First-principles data

PBE+D3 predicts that cubic boron arsenide (F-43m) (ε = +3.6% along [111], all other strain components zero) (remark: without LO-TO splitting) has a highest phonon wavenumber at q = 0 (without LO–TO splitting) of 681 cm^-1. In the lab, unstrained BAs (zinc blende, F-43m) shows a highest zone-centre phonon of 698 cm⁻¹ (single crystal, 294 K, Raman spectroscopy).